{"formula": "ordered Ga₀.₆₂₅Al₀.₃₇₅Se", "sg": "P3m1", "case": "under biaxial strain of +3% in the (0001) plane, other dimensions fixed", "xc": "PBE+D3", "reciprocal of the direction-averaged inverse hole effective mass [mₑ]": 0.238}
{"formula": "P-AuBr", "xc": "PBE+D3(BJ)", "remark": "without LO-TO splitting", "highest phonon wavenumber at q = 0 (without LO–TO splitting) [cm-1]": 240}
{"formula": "GeSi₂C₃", "sg": "P6₃mc", "xc": "GLLB-SC", "reciprocal of the direction-averaged inverse hole effective mass [mₑ]": 0.654}
{"formula": "Au₂LaSi₂", "sg": "I4/mmm", "case": "under biaxial strain of -1.5% in the (001) plane, other dimensions fixed", "xc": "PET-MAD-S 1.6 (machine-learned potential)", "elastic strain energy [meV/atom]": 6.821, "direction-averaged in-plane stress σ_ip (positive for tension) [GPa]": -3.894}
{"formula": "ordered Pd₂Ge₀.₅Si₀.₅", "sg": "P6̄", "xc": "PET-OMAD-S (machine-learned potential)", "wavenumber of the lowest-lying optical phonon at the Brillouin zone centre (negative if imaginary) [cm-1]": 60.37}
{"formula": "β-Si₃N₄", "sg": "P6₃/m", "xc": "PBE0", "calculated energy gap [eV]": 6.43, "experiment": "Si3N4 (amorphous): band gap = 5.0 eV (298 K)"}
{"formula": "ScGaAl2Se6", "sg": "R3", "xc": "r2SCAN", "formation enthalpy [eV/atom]": -1.03}
{"formula": "NbInBa₄O₈", "sg": "C2/m", "case": "external pressure of 6 GPa", "xc": "r2SCAN", "remark": "doubtful", "CBM effective mass [mₑ]": 2.30}
{"formula": "Ga₄Mn", "sg": "Im3̄m", "case": "-3% strain along the [110] axis, no transverse cell relaxation", "xc": "PBE", "net magnetization [μ_B/atom]": 0.00}
{"formula": "V12AlSn3", "sg": "Pmmm", "case": "at 10 GPa", "xc": "r2SCAN+rVV10", "remark": "doubtful", "density of states N(E) averaged over approximately E_F ± 0.4 eV [states/eV per atom]": 1.110}
{"formula": "MnVLa₂S₆", "sg": "Fm3̄m", "xc": "MACE-MPA-0 (machine-learned potential)", "remark": "not the ground state", "volume per atom [Å³/atom]": 20.8}
{"formula": "chalcopyrite ZnSiAs₂", "case": "-3% equibiaxial strain in (100)", "xc": "HSE06@PBE", "calculated energy gap [eV]": 1.46, "experiment": "unstrained ZnSiAs2 (I-42d): band gap = 1.74 eV"}
{"formula": "Ge₁₁Si", "sg": "Cm", "xc": "PBE", "a [Å]": 21.07, "lattice parameter b [Å]": 4.062, "unit cell dimension c [Å]": 7.026, "theoretical density [g cm⁻³]": 4.843, "average nearest-neighbor distance [Å]": 2.474, "∠(a, c) of the conventional cell [deg]": 109.4}
{"formula": "rock-salt InN", "sg": "Fm-3m", "xc": "PBE+D3", "volume per atom [Å³/atom]": 12.7, "experiment": "InN (P63mc): volume = 15.39 Å³/atom (diffraction)"}
{"formula": "NbP", "sg": "P6̄m2", "xc": "SevenNet-0 (machine-learned potential)", "remark": "without LO-TO splitting", "highest phonon wavenumber at q = 0 (without LO–TO splitting) [cm-1]": 262, "experiment": "NbP (I41md): highest zone-centre phonon = 391 cm⁻¹ (single crystal, Raman at room temperature)"}
{"formula": "GaScYN₃", "sg": "P3m1", "case": "-3.6% equibiaxial strain in (0001)", "xc": "GLLB-SC", "calculated smallest valence-to-conduction band gap at the same k-point [eV]": 2.860}
{"formula": "BaTiIr6Si4", "sg": "P6/mmm", "xc": "PBEsol", "remark": "doubtful", "net magnetization [μ_B/atom]": 0.06}
{"formula": "Ni₂RhMo", "sg": "P3m1", "xc": "PBEsol", "ρλ perpendicular to the c-axis [10⁻¹⁶ Ω m²]": 5.961, "ρ × λ parallel to the c axis [10⁻¹⁶ Ω m²]": 11.25}
{"formula": "AgCuPd₂", "sg": "C2/m", "case": "keeping the Pd₂AuAg lattice", "xc": "PBE", "Fermi-level density of states [states/eV per atom]": 0.562, "average Fermi velocity [10⁵ m/s]": 5.329}
{"formula": "AlGa₂InP₄", "sg": "Pm", "xc": "PBE", "a [Å]": 6.876, "lattice parameter b [Å]": 3.968, "unit cell dimension c [Å]": 6.886, "theoretical density [g cm⁻³]": 3.797, "average nearest-neighbor distance [Å]": 2.402, "∠(a, c) of the conventional cell [deg]": 109.4}
{"formula": "MoZrTi₂C₄", "sg": "C2/m", "case": "+0.75% equibiaxial strain in (001)", "xc": "r2SCAN", "density of states N(E) averaged over approximately E_F ± 0.2 eV [states/eV per atom]": 0.332, "elastic strain energy [meV/atom]": 2.163, "direction-averaged in-plane stress σ_ip (positive for tension) [GPa]": 4.363}
{"formula": "Al₃HfCo₄", "sg": "Im3̄m", "xc": "LDA", "remark": "doubtful", "formation enthalpy [eV/atom]": -0.59}
{"formula": "Al₃PN₂", "sg": "Cmc2₁", "xc": "CHGNet 0.3.0 (machine-learned potential)", "volume per atom [Å³/atom]": 13.3}
{"formula": "TaSbO₅", "sg": "Cmcm", "xc": "PBE0@PBE", "calculated energy gap [eV]": 4.58}